Calculations on rock-salt strontium polonide with r2SCAN+rVV10 yield a bulk modulus B<sub>0</sub> of 33 GPa.
Calculations on barium indate in Ima2 (carriers: electrons, per-atom: 0.02) with r2SCAN meta-GGA yield a r2SCAN superconducting transition temperature at a doping of 0.02 electrons per atom of 0.2 K, an anisotropic T<sub>c</sub> at a doping of 0.02 electrons per atom (r2SCAN) of 0.2 K, a r2SCAN electron-phonon coupling constant λ at a doping of 0.02 electrons per atom of 0.32 and an α²F-weighted log-average phonon energy from r2SCAN with 0.02 excess electrons per atom of 22.2 meV.
With r2SCAN+U, we obtain for Y<sub>2</sub>FeSbO<sub>7</sub> in Imma a modulus of elasticity in shear of 103 GPa and a Young's modulus of 260 GPa.
With r2SCAN meta-GGA, we obtain for K<sub>3</sub>AuSi<sub>4</sub> in Pmmn a mean atomic volume of 29.2 Å³ per atom.
Calculations on CdSbP in C2 (temperature: 600, bands: hse06, carriers: electrons, doping: 19) with r2SCAN's bands fitted to HSE06's (with spin-orbit coupling) yield an E<sub>g</sub> used (HSE06+SOC) of 0.69 eV.
Calculations on Nd3AlO6 in Cmc21 with r2SCAN meta-GGA yield an enthalpy of formation of -3.58 eV per atom.
Calculations on the (11-20) surface of CaCdSeS in P3m1 with r2SCAN meta-GGA yield a specific surface energy of 0.44 J/m².
With r2SCAN+rVV10, we obtain for Cu<sub>2</sub>InS<sub>3</sub> in Cc a crystallographic density D<sub>x</sub> of 4.79 g/cm^3, an E<sub>compound</sub> − E<sub>competing</sub> phases of -4 meV per atom, a cohesive energy per atom of 3.88 eV per atom and a N(E<sub>F</sub>) of 0.47 per eV per atom.
With r2SCAN meta-GGA, we obtain for the (110) surface of Fe6Ga2B in Fm-3m a specific surface energy of 2.04 J/m².
With r2SCAN+U, we obtain for rutile cobalt(II) fluoride a mean atomic volume of 11.7 Å³ per atom. Experiment gives CoF2 (P42/mnm) a volume of 11.69 Å³/atom (diffraction).
With r2SCAN meta-GGA, we obtain for platinum digermanide (101) in Pnnm a specific surface energy of 0.96 J/m².
Calculations on MgCoO2 in P21/m with Boltzmann equation in the hybrid HSE06 yield a mean frequency-normalised phonon linewidth at 300 K from HSE06 Boltzmann transport of 1.56 %.
Calculations on PbFeO(BO<sub>3</sub>) in Pnma with r2SCAN+U yield a bulk modulus B<sub>0</sub> of 72 GPa.
With PBEsol+U, we obtain for Cu(NH3)2(C2N3)2 in P21/c (remark: relaxed again to an a axis 7% longer than its try's) a max. Brillouin FOM (n⁷p²/ρv) of 3086.7 10⁻⁹ m² s/kg and a pressure coefficient of the mean refractive index of 95.97 10⁻³ per GPa.
With r2SCAN meta-GGA, we obtain for the (14-50) surface of Bi6NbO12 in R-3 a specific surface energy of 0.29 J/m².
With ensemble Monte Carlo (on r2SCAN's valleys corrected by HSE06), we obtain for InAl2P3 in Cc a percentage fall in electron velocity from its maximum on doubling the field at 600 K of 12 %, a peak drift velocity v<sub>p</sub> of electrons at 600 K of 0.842 10⁷ cm/s, an E-field to attain 90% of max. electron velocity (600 K) of 92 kV/cm, a Monte Carlo electron mobility along the field at 600 K of 140 cm²/Vs, an ensemble-averaged electron energy at a field of 100 kV/cm and a lattice temperature of 600 K of 0.187 eV and an electron ⟨v⟩ over the first 50 nm travelled at F = 100 kV/cm and T = 600 K of 0.80 10⁷ cm/s.